LaRuSi2 (Cmcm) / rev-vdW-DF2 / near-Fermi-level density of states (DOS, window half-width ≈ 0.2 eV): 0.460 states/eV per atom
Li3N (P6/mmm), +2.4% biaxial strain in the (0001) plane / PBE0 / calculated E_g (direct): 2.820 eV
WTiCrC3 (#187), P-6m2 site ordering, fraction of unlike pairs = 14% / GGA-PBEsol / near-Fermi-level density of states (DOS, window half-width ≈ 0.4 eV): 0.532 states/eV per atom / spin polarization around the Fermi energy: 10.35 % / Hill shear modulus: 171.4 GPa / modulus of elasticity (Hill average): 436.4 GPa / largest on-site spin moment: 0.261 μB / energy difference ΔE with respect to the P3m1 ordered configuration: -0.110 meV per atom
AuScO2 (R-3m), on the lattice of AgScO2 / GGA-PBEsol / θ_D^el: 330.5 K
Ti2GaC (#160) / r2SCAN+SOC / formation energy per atom: -0.9 eV/atom
TiNi2Pt (#123) / GGA-PBEsol / minimum optical phonon frequency ω_min at the Γ point (imaginary modes negative): 148.8 cm^-1
Nb2TiTaC4 (#156) / GGA-PBEsol (remark: doubtful: the cell is unstable against strain in DFT) / elastic stiffness constant C11: 237.2 GPa / elastic stiffness constant C12: 356.2 GPa / elastic stiffness constant C13: 60.57 GPa / elastic stiffness constant C33: 314.7 GPa / elastic stiffness constant C44: 74.14 GPa
C28H12F4N4O2S2 (#2), P = 2 GPa / r2SCAN+D3(BJ) (remark: doubtful: the cell isn't fully relaxed) / average volume per atom: 10 A^3/atom [expt.: C28H12F4N4O2S2 (P-1) at ambient pressure: volume = 11.58 Å³/atom (298 K, diffraction)]
HfTiVTa2C5 (#6), +0.8% biaxial strain parallel to (001) / r2SCAN meta-GGA / longest center-to-vertex distance in the V coordination polyhedron: 2.311 angstrom / (001) out-of-plane strain: -0.481 %
Mg4HgS5 (#166) / MS-PBEl / median energy of optical transitions: 6.261 eV
Na2AgTlF6 (R3), -3% biaxial strain in the (11-20) plane / PET-MAD-S 1.6 (machine-learned potential) / E_strain: 4.222 meV per atom / mean in-plane stress σ_∥ (positive = tensile): -1.566 GPa
B20 CoSi, under uniaxial strain of +2% in the [111] direction / OFR2 / calculated bandgap: 0.0 eV
Sr2BaAsPO8 (#160) / GGA-PBEsol / electron effective mass m*: 0.48 m₀
SnMoSe4 (#8) / rev-vdW-DF2 / optical reflectivity at a wavelength of 589 nm: 42.97 % / RI at 589 nm: 2.832 / optical extinction coefficient at a wavelength of 589 nm: 2.276 / RI at 193 nm: 1.052 / optical extinction coefficient at a wavelength of 193 nm: 2.137
Sr2AuIn (#38) / GGA-PBEsol (remark: without LO-TO splitting) / ω_max(Γ): 139 cm^-1
SiH3Cl (#36) / DD-RSH-CAM / calculated E_g (direct): 9.460 eV
Rh2Co3 (I4/mmm), at 6 GPa / GGA-PBEsol / near-Fermi-level density of states (DOS, window half-width ≈ 0.2 eV): 1.316 states/eV per atom / spin polarization around the Fermi energy: -19.87 % / largest on-site spin moment: 1.621 μB / magnetocrystalline anisotropy energy (MAE, easy axis positive): -0.089 meV per atom / uniaxial magnetocrystalline anisotropy constant K_u (positive for easy axis): -1.241 MJ/m³ / local orbital moment on the most magnetic species: 0.061 μB
Cs2MoI3Br3 (P-3m1), -1% biaxial strain in the (0001) plane / HSEsol / largest on-site spin moment: 1.813 μB
HfZrNi2Au (#65), +1% biaxial strain parallel to (001) / r2SCAN meta-GGA / longest center-to-vertex distance in the Hf coordination polyhedron: 2.659 angstrom / (001) out-of-plane strain: -1.035 %
Cs2Ca2PAs (#99), lattice fixed to that of Cs2Sr2PAs / r2SCAN meta-GGA / elastic stiffness constant C33: 20.96 GPa / elastic stiffness constant C44: 5.08 GPa / Poisson's ratio (Voigt–Reuss–Hill average): 0.214 / v_L (polycrystal): 2.892 km s⁻¹ / transverse wave speed c_T in a polycrystalline solid: 1.744 km s⁻¹ / θ_D^el: 167.3 K
Sc6AgTeSe (#189) / MACE-MPA-0 (machine-learned potential) / average volume per atom: 22 A^3/atom
C4N5S3 (#2), P = 4.5 GPa / r2SCAN+D3(BJ) / longest center-to-vertex distance in the S coordination polyhedron: 1.716 angstrom / volume change: -14.46 %
AgBiSiSe4 (#82) / r2SCAN meta-GGA / electron effective mass m*: 0.51 m₀
PbVO2H (#123) / GAM / calculated bandgap: 0.0 eV